Simulation summary

r2SCAN meta-GGA predicts that hexagonal Nb$_4$InC$_2$S (space group P$\bar{6}$m2, no. 187) has a basal-plane resistivity due to electron-phonon scattering at 300 K of 20.04 micro-ohm cm, a ρ$_{ph}$(300 K) along c of 107.3 micro-ohm cm, an EPC constant λ of 0.476 and a conduction-electron mean free path at 300 K of 5.539 nm.
r2SCAN meta-GGA predicts that tetragonal Ti$_2$ZnGa (space group I4/mmm, no. 139) has a basal-plane resistivity due to electron-phonon scattering at 300 K of 22.17 micro-ohm cm, a ρ$_{ph}$(300 K) along c of 53.77 micro-ohm cm, an EPC constant λ of 0.347 and a conduction-electron mean free path at 300 K of 4.515 nm.
r2SCAN meta-GGA predicts that hexagonal ZnV$_4$GaC$_2$ (space group P$\bar{6}$m2, no. 187) (on the lattice of MgV4GaC2) has a basal-plane resistivity due to electron-phonon scattering at 300 K of 41.33 micro-ohm cm, a ρ$_{ph}$(300 K) along c of 119.0 micro-ohm cm, an EPC constant λ of 0.442 and a conduction-electron mean free path at 300 K of 4.140 nm.
r2SCAN meta-GGA gives rhombohedral Li$_2$Si (space group R$\bar{3}$m, no. 166) a basal-plane resistivity due to electron-phonon scattering at 300 K of 13.43 micro-ohm cm, a ρ$_{ph}$(300 K) along c of 49.70 micro-ohm cm, an EPC constant λ of 0.263 and a conduction-electron mean free path at 300 K of 13.37 nm.
DFT (PBEsol) predicts that Nb2CN (space group P63/mmc) has a basal-plane resistivity due to electron-phonon scattering at 300 K of 26.99 micro-ohm cm, a ρ$_{ph}$(300 K) along c of 17.22 micro-ohm cm, an EPC constant λ of 0.715 and a conduction-electron mean free path at 300 K of 4.270 nm.
DFT (PBEsol) predicts that tetragonal Ni$_5$SnSb (space group P4/mmm, no. 123) (on the lattice of Pt5SnSb) has a basal-plane resistivity due to electron-phonon scattering at 300 K of 43.76 micro-ohm cm, a ρ$_{ph}$(300 K) along c of 27.72 micro-ohm cm, an EPC constant λ of 0.327 and a conduction-electron mean free path at 300 K of 4.452 nm.
DFT (PBEsol) gives tetragonal TiV$_2$Ga$_4$ (space group I4/mmm, no. 139) (remark: doubtful) a basal-plane resistivity due to electron-phonon scattering at 300 K of 37.98 micro-ohm cm, a ρ$_{ph}$(300 K) along c of 34.73 micro-ohm cm, an EPC constant λ of 0.109 and a conduction-electron mean free path at 300 K of 11.76 nm.
DFT (PBEsol) gives Ru2GaP (space group P4/mmm) (on the lattice of Ru2AlP) a basal-plane resistivity due to electron-phonon scattering at 300 K of 4.989 micro-ohm cm, a ρ$_{ph}$(300 K) along c of 7.593 micro-ohm cm, an EPC constant λ of 0.216 and a conduction-electron mean free path at 300 K of 23.84 nm.
DFT (PBEsol) predicts that hexagonal ScTe (space group P$\bar{6}$m2, no. 187) has a basal-plane resistivity due to electron-phonon scattering at 300 K of 37.19 micro-ohm cm, a ρ$_{ph}$(300 K) along c of 46.36 micro-ohm cm, an EPC constant λ of 0.399 and a conduction-electron mean free path at 300 K of 3.286 nm.
r2SCAN meta-GGA gives Mg3Y3Zn2Al (space group P-62m) a basal-plane resistivity due to electron-phonon scattering at 300 K of 90.09 micro-ohm cm, a ρ$_{ph}$(300 K) along c of 17.83 micro-ohm cm, an EPC constant λ of 0.301 and a conduction-electron mean free path at 300 K of 6.315 nm.
DFT (PBEsol) predicts that AlB2-type TiB$_2$ has a basal-plane resistivity due to electron-phonon scattering at 300 K of 5.953 micro-ohm cm, a ρ$_{ph}$(300 K) along c of 7.496 micro-ohm cm, an EPC constant λ of 0.116 and a conduction-electron mean free path at 300 K of 40.65 nm. As measured, it has a resistivity of 9 μΩ cm (298 K, probably sintered sample) and a resistivity of 6.5 μΩ cm (single crystal, along c, 293 K).
r2SCAN meta-GGA predicts that AlB2-type NbB$_2$ has a basal-plane resistivity due to electron-phonon scattering at 300 K of 9.970 micro-ohm cm, a ρ$_{ph}$(300 K) along c of 9.836 micro-ohm cm, an EPC constant λ of 0.801 and a conduction-electron mean free path at 300 K of 6.675 nm. When it is measured, the resistivity is 32 μΩ cm (300 K), the resistivity is 32 μΩ cm (hexagonal) and the electron–phonon coupling constant is 0.36 (polycrystal, by McMillan's formula, McMillan formula from calorimetric Tc and Debye temperature).
r2SCAN meta-GGA gives CaF2-type CoSi$_2$ (-3% uniaxial strain along [111]) a basal-plane resistivity due to electron-phonon scattering at 300 K of 9.140 micro-ohm cm, a ρ$_{ph}$(300 K) along c of 9.062 micro-ohm cm, an EPC constant λ of 0.401 and a conduction-electron mean free path at 300 K of 10.84 nm. In experiments on unstrained CoSi2 (Fm-3m), the resistivity is 15 μΩ cm (single crystal, 298 K, high residual resistivity from defects). In experiments on unstrained CoSi2 (fluorite, Fm-3m), the resistivity is 15 μΩ cm (298 K, approximate).
DFT (PBEsol) predicts that tetragonal WAl (space group I4$_1$/amd, no. 141) has a basal-plane resistivity due to electron-phonon scattering at 300 K of 23.84 micro-ohm cm, a ρ$_{ph}$(300 K) along c of 24.14 micro-ohm cm, an EPC constant λ of 0.171 and a conduction-electron mean free path at 300 K of 14.32 nm.
r2SCAN meta-GGA predicts that BaSrZn (space group P4/mmm) (on the lattice of BaCaZn) has a basal-plane resistivity due to electron-phonon scattering at 300 K of 36.16 micro-ohm cm, a ρ$_{ph}$(300 K) along c of 54.18 micro-ohm cm, an EPC constant λ of 0.405 and a conduction-electron mean free path at 300 K of 4.928 nm.
r2SCAN meta-GGA gives trigonal Zr$_3$C$_2$ (space group P$\bar{3}$m1, no. 164) a basal-plane resistivity due to electron-phonon scattering at 300 K of 30.44 micro-ohm cm, a ρ$_{ph}$(300 K) along c of 85.02 micro-ohm cm, an EPC constant λ of 0.615 and a conduction-electron mean free path at 300 K of 5.681 nm.
r2SCAN meta-GGA gives tetragonal W$_2$Rh$_3$Zn (space group P4/mmm, no. 123) a basal-plane resistivity due to electron-phonon scattering at 300 K of 10.08 micro-ohm cm, a ρ$_{ph}$(300 K) along c of 12.64 micro-ohm cm, an EPC constant λ of 0.390 and a conduction-electron mean free path at 300 K of 9.743 nm.
r2SCAN meta-GGA predicts that tetragonal MgVRu$_2$ (space group P4/mmm, no. 123) has a basal-plane resistivity due to electron-phonon scattering at 300 K of 13.06 micro-ohm cm, a ρ$_{ph}$(300 K) along c of 37.17 micro-ohm cm, an EPC constant λ of 0.465 and a conduction-electron mean free path at 300 K of 7.397 nm.
DFT (PBEsol) predicts that hexagonal Sc$_4$InN$_2$S (space group P$\bar{6}$m2, no. 187) (on the lattice of Sc4InC2S) has a basal-plane resistivity due to electron-phonon scattering at 300 K of 21.64 micro-ohm cm, a ρ$_{ph}$(300 K) along c of 413.5 micro-ohm cm, an EPC constant λ of 0.413 and a conduction-electron mean free path at 300 K of 5.277 nm.
DFT (PBEsol) gives rhombohedral Hf$_2$GaN (space group R3m, no. 160) (at 10 GPa) a basal-plane resistivity due to electron-phonon scattering at 300 K of 16.36 micro-ohm cm, a ρ$_{ph}$(300 K) along c of 29.92 micro-ohm cm, an EPC constant λ of 0.316 and a conduction-electron mean free path at 300 K of 8.375 nm.
r2SCAN meta-GGA predicts that Mg3Zr (space group P4/mmm) has a basal-plane resistivity due to electron-phonon scattering at 300 K of 11.46 micro-ohm cm, a ρ$_{ph}$(300 K) along c of 35.73 micro-ohm cm, an EPC constant λ of 0.293 and a conduction-electron mean free path at 300 K of 11.53 nm.
DFT (PBEsol) gives trigonal In$_2$GaTe$_3$ (space group P$\bar{3}$m1, no. 164) (+1% biaxial strain in the (0001) plane) a basal-plane resistivity due to electron-phonon scattering at 300 K of 24.13 micro-ohm cm, a ρ$_{ph}$(300 K) along c of 24.64 micro-ohm cm, an EPC constant λ of 0.637 and a conduction-electron mean free path at 300 K of 5.948 nm.
r2SCAN meta-GGA predicts that tetragonal Sc$_4$MgAg (space group P4/mmm, no. 123) (remark: doubtful) has a basal-plane resistivity due to electron-phonon scattering at 300 K of 87.26 micro-ohm cm, a ρ$_{ph}$(300 K) along c of 207.9 micro-ohm cm, an EPC constant λ of 1.081 and a conduction-electron mean free path at 300 K of 1.383 nm.
DFT (PBEsol) predicts that tetragonal Ti$_2$Ag (space group I4/mmm, no. 139) has a basal-plane resistivity due to electron-phonon scattering at 300 K of 28.60 micro-ohm cm, a ρ$_{ph}$(300 K) along c of 19.13 micro-ohm cm, an EPC constant λ of 0.338 and a conduction-electron mean free path at 300 K of 6.426 nm.
r2SCAN meta-GGA gives tetragonal Ni$_2$AuIn (space group P4/mmm, no. 123) (remark: doubtful) a basal-plane resistivity due to electron-phonon scattering at 300 K of 14.19 micro-ohm cm, a ρ$_{ph}$(300 K) along c of 8.841 micro-ohm cm, an EPC constant λ of 0.121 and a conduction-electron mean free path at 300 K of 19.57 nm.
DFT (PBEsol) predicts that Y4In2O (space group I4/mmm) (remark: doubtful) has a basal-plane resistivity due to electron-phonon scattering at 300 K of 113.2 micro-ohm cm, a ρ$_{ph}$(300 K) along c of 89.82 micro-ohm cm, an EPC constant λ of 0.288 and a conduction-electron mean free path at 300 K of 5.939 nm.
DFT (PBEsol) gives tetragonal TiZr$_2$Al (space group I4/mmm, no. 139) (on the lattice of ScZr2Al) a basal-plane resistivity due to electron-phonon scattering at 300 K of 42.68 micro-ohm cm, a ρ$_{ph}$(300 K) along c of 102.1 micro-ohm cm, an EPC constant λ of 0.629 and a conduction-electron mean free path at 300 K of 2.610 nm.
r2SCAN meta-GGA predicts that hexagonal ordered Ti$_2$Ga$_{0.5}$Al$_{0.5}$N (space group P$\bar{6}$m2, no. 187) has a basal-plane resistivity due to electron-phonon scattering at 300 K of 19.91 micro-ohm cm, a ρ$_{ph}$(300 K) along c of 30.80 micro-ohm cm, an EPC constant λ of 0.305 and a conduction-electron mean free path at 300 K of 7.179 nm.
r2SCAN meta-GGA predicts that hexagonal ScHfN$_2$ (space group P6$_3$/mmc, no. 194) has a basal-plane resistivity due to electron-phonon scattering at 300 K of 26.51 micro-ohm cm, a ρ$_{ph}$(300 K) along c of 13.27 micro-ohm cm, an EPC constant λ of 0.468 and a conduction-electron mean free path at 300 K of 6.854 nm.
DFT (PBEsol) gives SrCuSi (space group P4/nmm) (on the lattice of SrIrSi) a basal-plane resistivity due to electron-phonon scattering at 300 K of 34.64 micro-ohm cm, a ρ$_{ph}$(300 K) along c of 79.25 micro-ohm cm, an EPC constant λ of 0.498 and a conduction-electron mean free path at 300 K of 4.844 nm.
DFT (PBEsol) predicts that tetragonal Y$_3$Si$_2$ (space group P4/mbm, no. 127) (on the lattice of Sc3Si2) has a basal-plane resistivity due to electron-phonon scattering at 300 K of 81.03 micro-ohm cm, a ρ$_{ph}$(300 K) along c of 111.3 micro-ohm cm, an EPC constant λ of 0.556 and a conduction-electron mean free path at 300 K of 2.315 nm.
r2SCAN meta-GGA predicts that tetragonal SrMgIn$_3$ (space group I$\bar{4}$m2, no. 119) has a basal-plane resistivity due to electron-phonon scattering at 300 K of 15.33 micro-ohm cm, a ρ$_{ph}$(300 K) along c of 33.59 micro-ohm cm, an EPC constant λ of 0.300 and a conduction-electron mean free path at 300 K of 14.56 nm.